Calculated properties

CrFeGe in P-62m; DFT (PBEsol); computed energy gap: 0.0 eV
Re3Te2Se2Br, sheet, +1.5% biaxial strain in its plane; HSE06@PBE; computed energy gap: 1.7 eV
MgCdSn2O6 in R3, +0.75% biaxial strain in the (11-20) plane; DFT (PBE); computed energy gap: 1.6 eV
Br4 K6 O1 in R-3c; DFT (PBEsol); computed energy gap: 1.8 eV
anatase-type SnO2 in I4_1/amd; PBE0@PBE; computed energy gap: 4.2 eV [experimental value: SnO2 (tetragonal): band gap = 3.6 eV (bulk value)]
In2 N1 P1 in P-4m2, cell parameters taken from In2NAs; DFT (PBE); computed energy gap: 0.0 eV
ZrBrCl in P4/nmm; TPSS; computed energy gap: 0.0 eV
Ag2 Au3 In2 Sn2 in Imm2, -1.5% biaxial strain parallel to (100); DFT (PBE); computed energy gap: 0.0 eV
In1 N2 Sc1 in P4/mmm, P = 3 GPa; GW (G0W0@LDA); computed energy gap: 1.2 eV
ZrGeO4 in Cmmm; HSE06@PBE; computed energy gap: 3.2 eV
Hf5 S2 Se8 in P-3m1, +3% biaxial strain parallel to (0001); HSE06@PBE; computed energy gap: 1.3 eV [experimental value: unstrained HfS0.4Se1.6 (alloy, CdI2-type layered hexagonal, P-3m1): band gap = 1.35 eV (300 K, optical absorption)]
Ag4 In2 Sb1 Sn1 in Pmm2; DFT (PBE); computed energy gap: 0.0 eV